Calculated properties

Q: What does DFT (r2SCAN) give for Ti₄H (space group Pm-3m, No. 221)?
A: The volume per atom is 14.1 Å3/atom.

Q: What does DFT (r2SCAN) give for LuCo2Si2 (space group I4/mmm)?
A: The volume per atom is 13.9 Å3/atom.

Task: estimate the hybrid DFT (HSE06) result for Cs2AuOF (space group Cmcm).
Answer: volume per atom 35.1 Å3/atom

Task: estimate the DFT (r2SCAN) result for GaCr4Se8 (space group F-43m).
Answer: volume per atom 21.7 Å3/atom

Q: What does hybrid DFT (HSE06) give for PtPbF₄ (space group I4/mcm, No. 140)?
A: The volume per atom is 16.2 Å3/atom.

Task: estimate the DFT (r2SCAN) result for neptunium disilicide (space group I4₁/amd, No. 141) (spin-restricted).
Answer: volume per atom 17.3 Å3/atom

Q: What does r2SCAN+U give for KVSi2O6 (space group C2/c)?
A: The volume per atom is 11.4 Å3/atom.

Task: estimate the DFT (r2SCAN) result for magnesium ferrite (space group R3m, No. 160).
Answer: volume per atom 10.5 Å3/atom
In experiments on MgFe2O4 (P4122), the volume is 9.98 Å³/atom (diffraction).